First-principles data

Experimentally, CsH (Fm-3m) has a band gap of 4.4 eV (at zero pressure). At the r2SCAN level, rock-salt CsH (space group Fm-3m) shows a calculated widest band gap in the vicinity of the Fermi level of 2.668 eV and a calculated E_gap (HOMO-LUMO) of 2.668 eV.
According to PBE, Sn substituting for Al in Ga2AlN2As (space group P3m1) (1 in 4) has a density of states N(E) averaged over approximately E_F ± 0.4 eV of 0.174 states/eV per atom.
At the LDA level, Sn-site Bi (site 2 of 2) in orthorhombic Sn3GeO8 (space group Immm) (1 in 6) (remark: doubtful) shows a total magnetic moment per cell of 0.202 Bohr magnetons and a largest local magnetic moment (spin contribution) of 0.040 Bohr magnetons.
According to MACE-MPA-0 (machine-learned potential), a neutral Ba vacancy in tetragonal BaTiO3 (space group P4mm) (30-atom cell, from the pure elements) has a defect formation enthalpy ΔH_f of 8.23 eV.
According to PBE, the (10-10) face of rhombohedral Ti2CN (space group R-3m) (4.3 Å film) has a density of states N(E) averaged over approximately E_F ± 0.2 eV of 0.551 states/eV per atom.
Experimentally, bulk SnSe (orthorhombic GeS type, Pnma) has a band gap of 0.9 eV. At the PBEsol level, the (110) face of rock-salt SnSe (space group Fm-3m) (19.2 Å film) shows a calculated VBM–CBM gap of 0.00 eV.
According to r2SCAN+D3(BJ), S-site As in greenockite (CdS) (1 in 24) (remark: doubtful) has a total magnetic moment per cell of 0.999 Bohr magnetons.
At the PBE level, O substituting for C (site 2 of 3) in TiNb5C3N3 (space group Cm) (11.1% O) shows a density of states N(E) averaged over approximately E_F ± 0.4 eV of 0.430 states/eV per atom.